Calculated properties

At the r2SCAN meta-GGA level, RbAs (space group P212121) shows a net magnetization of 0.0 μB per atom.

At the r2SCAN+rVV10 level, monoclinic As2 Ba1 Mo2 (space group Cm) shows a calculated energy band gap of 0.0 eV.

At the r2SCAN meta-GGA level, orthorhombic Ga3 P2 Si5 (space group Pmm2) shows a volume per atom of 21 Å³ per atom.

According to r2SCAN meta-GGA, monoclinic Nb1 O5 P1 (space group Cc) has an E_f of -2.7 eV atom⁻¹.

At the HSE06 hybrid DFT level, tetragonal Ba1 Cu2 S2 (space group I4/mmm) shows a calculated direct band gap of 1.45 eV. As measured, Ba1 Cu2 S2 (α, Pnma) has a band gap of 2.3 eV.

According to PBEsol with the coupling to phonons, cubic La3 Mg1 (space group Pm-3m) has a Sommerfeld constant γ of 26.39 mJ/(mol K²).

At the r2SCAN+rVV10 level, tetragonal Cl4 Na1 Tl1 (space group I-42m) shows a net magnetization of 0.0 μB per atom.

At the r2SCAN+rVV10 level, hexagonal K1 Se2 Zr1 (space group P63/mmc) shows an E_f of -1.6 eV atom⁻¹.

At the r2SCAN+rVV10 level, rhombohedral Pt1 S1 Se1 (space group R3m) shows a volume per atom of 21 Å³ per atom.

At the r2SCAN+rVV10 level, tetragonal Ag2 Au1 Cu1 I4 (space group I-4) shows a net magnetization of 0.0 μB per atom.

At the HSE06 hybrid DFT level, alpha-BiBr shows a calculated energy band gap of 1.0 eV. Measurements on BiBr (C2/m) find a band gap of 0.26 eV (4.2 K, scanning tunnelling spectroscopy away from step edges).

At the r2SCAN+rVV10 level, tetragonal Cs2 K8 O20 U5 (space group I4/mmm) shows a volume per atom of 18 Å³ per atom.